DFT results

- triclinic copper tungstate: revM06 (remark: not the ground state; doubtful) calculated max. energy gap near E_F 5.444 eV [measured: band gap = 2.3 eV (triclinic, wolframite-related, 300 K, optical absorption)]
- triclinic Pb7 S6 Se2 Sn1 (P-1): hybrid DFT (HSE06) calculated max. energy gap near E_F 0.682 eV, calculated E_gap (HOMO-LUMO) 0.682 eV
- rhombohedral B2 Ba1 O6 V1 (R-3), Hg-for-B substitution (Hg(B)), 1 in every 8 substituted: DFT (r2SCAN) calculated max. energy gap near E_F 1.025 eV, calculated E_gap (HOMO-LUMO) 0.000 eV
- palmierite-type Ba3Nb2O8 (R-3m), Sn-for-Nb substitution (Sn(Nb)), 1 in every 4 substituted: hybrid DFT (HSE06) calculated max. energy gap near E_F 4.449 eV, calculated E_gap (HOMO-LUMO) 0.000 eV, total spin moment per cell 1 Bohr magnetons, maximum local spin moment 0.301 Bohr magnetons
- monoclinic Pt2 S5 Se3 Sn2 (Pm), neutral vacant Se site (Va(Se)) (site 2 of 3), calculated in a cell of 24 atoms: B3PW91 calculated max. energy gap near E_F 0.961 eV, calculated E_gap (HOMO-LUMO) 0.961 eV
- trigonal Mo3 Se1 Te7 V1 (P3m1), As-for-Te substitution (As(Te)) (site 6 of 7), 1 in every 21 substituted: CAM-B3LYP (remark: doubtful: the moment doesn't fit the electron count, so bands are partly filled on this k-mesh) calculated max. energy gap near E_F 0.369 eV, calculated E_gap (HOMO-LUMO) 0.000 eV, total spin moment per cell 3.5 Bohr magnetons, maximum local spin moment 1.606 Bohr magnetons
- monoclinic Ca1 P4 (P2_1/c): hybrid DFT (HSE06) calculated max. energy gap near E_F 1.123 eV, calculated E_gap (HOMO-LUMO) 1.123 eV
- orthorhombic Mg3 Mn1 O4 (Cmmm): DD-RSH-CAM calculated max. energy gap near E_F 5.968 eV, calculated E_gap (HOMO-LUMO) 5.968 eV, maximum local spin moment 4.509 Bohr magnetons